[rMS-RPBEl] TiSiC2 (P63mc), -4.5% biaxial strain in the (10-10) plane: mean atomic volume = 11.2 Å³ per atom
[DFT-LDA] Se5S3 (P1) (remark: doubtful: it relaxed to a cell whose proportions differ from the given one's by over 8%): electron effective mass m* = 0.70 m_0
[SG4] TaNbWCu3 intermetallic (Pm): D(E) averaged from about 0.2 eV below to about 0.2 eV above E_F = 0.741 states/eV per atom
[SevenNet-0 (machine-learned potential)] CaVB4 (P6/mmm): lowest ω_opt(Γ) (< 0 if imaginary) = 176.6 cm-1
[r2SCAN meta-GGA] Pd3Hg (I4/mmm): mean atomic volume = 16.1 Å³ per atom
[LAK] TiAgZnCd (P4mm): D(E) averaged from about 0.2 eV below to about 0.2 eV above E_F = 0.675 states/eV per atom, mean Fermi velocity ⟨v_F⟩ = 4.014 10⁵ m/s
[WC] CsCdTlF4 (I4mm): theoretical direct band gap = 4.273 eV
[GFN1-xTB (tight binding)] 3R-NbS2, +3% shear strain between [11-20] and [0001] (remark: doubtful: it relaxed to a cell whose proportions differ from the given one's by over 8%; without LO-TO splitting): highest phonon wavenumber at q = 0 (without LO–TO splitting) = 344 cm-1 [observed: unstrained NbS2 (3-layer polytype, R3m): highest zone-centre phonon 450 cm⁻¹ (Raman spectroscopy)]
[rVV10] TeAsCl (P6_3mc), +2.4% uniaxial strain along [1-100], other dimensions held: lowest ω_opt(Γ) (< 0 if imaginary) = 25.15 cm-1
[LAK] MgTiAgIn (P4mm): mean atomic volume = 19.9 Å³ per atom
[optPBE-vdW] BaSrF2 (C2/m): D(E) averaged from about 0.4 eV below to about 0.4 eV above E_F = 0.373 states/eV per atom
[HSE06 hybrid DFT] BaCu2Se2 (P-3m1) (remark: without LO-TO splitting): highest phonon wavenumber at q = 0 (without LO–TO splitting) = 180 cm-1
[PBE0] Zr3Si3N8 (R-3m): theoretical electronic band gap = 2.84 eV
[GGA-PBEsol] SiGeC2 (Ama2): mean atomic volume = 13.8 Å³ per atom
[HSE06 hybrid DFT] Pb2TiSe2S2 (Fmm2): theoretical electronic band gap = 2.19 eV
[DFT-LDA] MnGa2Se4 (I-4), -3.6% biaxial strain in the (001) plane, other dimensions held: net spin moment = 0.71 μ_B/atom